DFT results

At the DFT-LDA level, AlB2-type PuB₂ (+1% uniaxial strain parallel to [0001]) (remark: not the ground state) shows a V/N of 10.6 Å^3/atom. In the lab, unstrained PuB2 (P6/mmm) shows a volume of 11.57 Å³/atom (diffraction).

At the hybrid DFT (HSE06) level, the magnesium lanthanum zirconium oxide MgLa₂ZrO₆ in R3̄, No. 148 (biaxially strained by +1.5% in the (0001) plane) shows an ε⊥ (normal to the (0001) plane) of -0.913 %.

According to hybrid DFT (HSE06), Al₃PAs₂ in I4̄m2, No. 119 (remark: doubtful) has a CBM effective mass of 0.32 m₀.

According to hybrid DFT (HSE06), Au2CuBiO4 in P1 has a theoretical lowest direct band-gap energy E_dir of 1.150 eV.

At the SG4 level, full-Heusler TiFe₂Ge shows a compression modulus of 234 GPa.

According to r²SCAN+rVV10, SrScIr₂Ga₂ intermetallic in P3̄m1, No. 164 has a density of states N(E) averaged over approximately EF ± 0.2 eV of 0.307 states/eV per atom.

At the DFT (PBEsol) level, Ca₂Au₂Cd₃ intermetallic in C2/m, No. 12 shows a V/N of 22.6 Å^3/atom.

According to r²SCAN+SOC, the strontium lithium copper phosphide Sr₂LiCuP₂ in Pmm2, No. 25 (remark: doubtful: it includes the strain energy of another functional's geometry) has an enthalpy of formation of -1.00 eV atom⁻¹.